| Crystal | Space group | Functional | V/N [Å^3/atom] | measured |
|---|---|---|---|---|
| triclinic H4NiPdS2O10 | No. 2 | PBE | 11.1 | - |
| orthorhombic HfZr3Al12 | No. 38 | r2SCAN | 17.1 | - |
| GaPO4 | I-4 | PBEsol | 15.1 | GaPO4 (P3121): volume 12.60 Å³/atom (173 K, diffraction) |
| cubic YTh3N4 | No. 221 | PET-MAD-S 1.6 (machine-learned potential) | 16.4 | - |
| monoclinic WMo2S6 | No. 8 | SevenNet-l3i5+D3(BJ) (machine-learned potential) | 17.3 | - |
| L12 PdAu3 | No. 221 | EAM (force field) | 16.4 | - |
| orthorhombic ZnGeAsP | No. 24 | PBE+D3 | 21.9 | - |
| tetragonal Au2CuSn | No. 99 | MS2 | 17.1 | - |
| CsAsF6 | R-3 | PET-OMAD-S (machine-learned potential) | 17.8 | - |
| tetragonal Zr2Ga | No. 140 | PBEsol | 19.7 | volume 20.39 Å³/atom (diffraction) |
| tetragonal FeTe | No. 129 | PBE+D3(BJ) | 20.4 | FeTe (P63/mmc): volume 17.67 Å³/atom (diffraction) |
| rhombohedral TiBiAl2O6 | No. 146 | MACE-MPA-0 (machine-learned potential) | 10.7 | - |
| orthorhombic SnSi3O8 | No. 47 | MACE-MPA-0 (machine-learned potential) | 9.2 | - |
| hexagonal MnCo | No. 187 | SevenNet-0 (machine-learned potential) | 10.4 | - |
| hexagonal InTe | No. 187 | LDA | 34.0 | InTe (Fm-3m): volume 29.22 Å³/atom (diffraction) |
| Ga8Te2Se3S3 | P3m1 | PET-OMat-S+D3(BJ) (machine-learned potential) | 24.6 | - |
| monoclinic SnSiO4 | No. 5 | SevenNet-l3i5 (machine-learned potential) | 19.9 | - |
| tetragonal Ba2SnO4 | No. 139 | MACE-MPA-0 (machine-learned potential) | 17.0 | volume 16.17 Å³/atom (diffraction) |
| orthorhombic La3Pt3InGa2 | No. 38 | PET-MAD-S 1.6 (machine-learned potential) | 22.6 | - |
| Ge3Sn2SiN8 | C2 | LDA | 11.9 | - |
| Li2CuGe | F-43m | PET-MAD-S 1.6 (machine-learned potential) | 12.9 | - |
| orthorhombic CdHg3S2Te2 | No. 35 | Stillinger-Weber (force field) | 29.1 | - |
| MoSi2-type FeAl2 | - | PBEsol | 12.6 | - |
| tetragonal Ga2PAs | No. 115 | PBEsol | 21.3 | - |